First-principles data

CHGNet 0.3.0 (machine-learned potential) run on titanium vanadium oxide TiV3O8 [P2/m, monoclinic], -0.75% biaxial strain parallel to (001) finished: volume per atom = 10.4 Å3/atom
rVV10 run on tantalum tin sulfide TaSn4S10 [P-3m1, trigonal] finished: volume per atom = 22.9 Å3/atom
SevenNet-l3i5+D3(BJ) (machine-learned potential) run on bismuth tantalum oxide BiTaO4 [Cmc2_1, orthorhombic], uniaxially strained by +1.5% along [100] finished: volume per atom = 13.9 Å3/atom; vs lab value: unstrained BiTaO4 (Pnna): volume 13.72 Å³/atom (diffraction)
SevenNet-0 (machine-learned potential) run on Ba2 O6 Sb1 Ta1 [P4/mmm, tetragonal] finished: volume per atom = 15.4 Å3/atom
GGA-PBEsol run on Cd5S3Se2 [R3m] finished: volume per atom = 26.1 Å3/atom
MACE-MPA-0 (machine-learned potential) run on gamma''-FeN, under 3 GPa finished: volume per atom = 9.4 Å3/atom; vs lab value: FeN (F-43m) at ambient pressure: volume 9.99 Å³/atom (diffraction)
GGA-PBE run on orthorhombic tridymite (SiO2) [C222_1, orthorhombic] finished: volume per atom = 15.6 Å3/atom; vs lab value: volume 15.08 Å³/atom (diffraction)
r²SCAN run on ordered Ta0.5Nb0.5N [P4/mmm, tetragonal] finished: volume per atom = 10.7 Å3/atom
PET-OMat-S (machine-learned potential) run on titanium niobium oxide TiNb3O8 [P2/m, monoclinic] finished: volume per atom = 11.9 Å3/atom
r²SCAN run on P1 Sb1 Sr1 [P4/nmm, tetragonal] finished: volume per atom = 29.1 Å3/atom
revPBE run on NaLiTaNbO6 [R3], -3% biaxial strain in the (11-20) plane finished: volume per atom = 11.5 Å3/atom
vdW-DF-cx run on L10 CoNi, under 15 GPa finished: volume per atom = 9.9 Å3/atom